Simulation summary

crystal  symmetry  system  functional  remark  result  lab value
TiSiO4 (titanium orthosilicate)  Cmmm, #65  -  SCAN  -  enthalpy of formation -3.11 eV per atom  -
Mn2O3 (manganese sesquioxide)  Ia-3, #206  -  GGA-PBEsol  -  highest spin moment of any atom 3.759 μ_B  Mn2O3 (Pbca): ordered moment = 3.3 μB (for Mn, 2 K, neutron powder diffraction)
Ge5Sn  P3m1, #156  -  MACE-MPA-0 (machine-learned potential)  -  cell volume per atom 25.2 Å³/atom  -
ZnGeAs2  R3m  +3.6% shear strain between [1-100] and [0001]  LDA  -  calculated electronic band gap 0.00 eV  unstrained ZnGeAs2 (chalcopyrite, I-42d): band gap = 1.15 eV (at Γ)
intermetallic Ru2FeNi  C2/m, #12  -1.2% biaxial strain in the (001) plane  MACE-MPA-0 (machine-learned potential)  -  E(ε) − E(0) 3.980 meV per atom; mean in-plane stress σ_∥ (positive = tensile) -4.244 GPa  -
Cd7SSe2Te4  Cm, #8  +1.6% biaxial strain in the (001) plane  PBE0  -  calculated minimum direct energy gap 1.811 eV  -
strontium titanium niobium oxide Sr2TiNbO6  I4/m, #87  +2% uniaxial strain along [100]  GGA-PBEsol  -  cell volume per atom 12.5 Å³/atom  -
scandium indium nitride ScInN2  P4/nmm, #129  -  GW (G0W0@PBEsol)  -  calculated minimum direct energy gap 1.646 eV  -
monoclinic NaOH  P21/m  +2% biaxial strain in the (001) plane  GGA-PBEsol  doubtful  hole effective mass m_h* harmonically averaged over directions 1.300 m_0  -
Cd4GeSiO8  P3m1, #156  -  LDA  -  hole effective mass m_h* harmonically averaged over directions 1.357 m_0  -
Ge4S5TeSe2  Cm, #8  -  optB88-vdW  -  cell volume per atom 22.4 Å³/atom  -
gallium aluminum arsenide GaAlAs2  P3m1, #156  -1.6% biaxial strain in the (0001) plane  PET-OMat-S (machine-learned potential)  without LO-TO splitting  top zone-centre optical mode 358 cm⁻¹  -
aluminum gallium phosphide AlGaP2  P-4m2, #115  P-4m2 order with 67% unlike pairs  rSCAN  doubtful: it includes the strain energy of another functional's geometry  ΔE relative to the P-4m2 ordered structure (22% unlike pairs) 2.129 meV per atom  -
yttrium gallium nitride YGaN2  I4_1/amd, #141  on the lattice of YInN2  MACE-MPA-0+D3(BJ) (machine-learned potential)  without LO-TO splitting  top zone-centre optical mode 414 cm⁻¹  -
magnesium copper gallium oxide Mg4CuGaO6  P2/m, #10  at 2 GPa  GGA-PBEsol  -  calculated electronic band gap 0.47 eV  -
D8₈ Mn5Si3  -  -  AM05  -  density of states N(E) averaged over approximately E_F ± 0.4 eV 0.974 states/eV per atom; degree of spin polarisation around E_F -0.74 %; highest spin moment of any atom 2.715 μ_B  ordered moment = 2.3 μB (for Mn, the largest of the sites' moments)
Al4HfTiC5  R3m  -  MACE-MPA-0 (machine-learned potential)  without LO-TO splitting  top zone-centre optical mode 720 cm⁻¹  -
HfGeSi2O8  Pmmm, #47  -  PET-OMat-S (machine-learned potential)  -  cell volume per atom 9.8 Å³/atom  -
Ge7C  P-43m, #215  -  GGA-PBE  -  enthalpy of formation 0.30 eV per atom  -
WMoSSe3  P3m1, #156  -2.25% biaxial strain in the (0001) plane  GLLB-SC  -  conduction-band effective mass 0.44 m_0  -
hexagonal gadolinia  -  -  MS2  -  net magnetic moment μ 2.80 μB/atom  -
Hf3ZrO8  P-42m  -  r²SCAN  -  cell volume per atom 11.1 Å³/atom  -
In2SeS  R3m, #160  +2.25% shear strain between [1-100] and [0001]  LDA  without LO-TO splitting  top zone-centre optical mode 271 cm⁻¹  -
BaMg2  P63/mmc  -  LDA  without LO-TO splitting  top zone-centre optical mode 233 cm⁻¹  -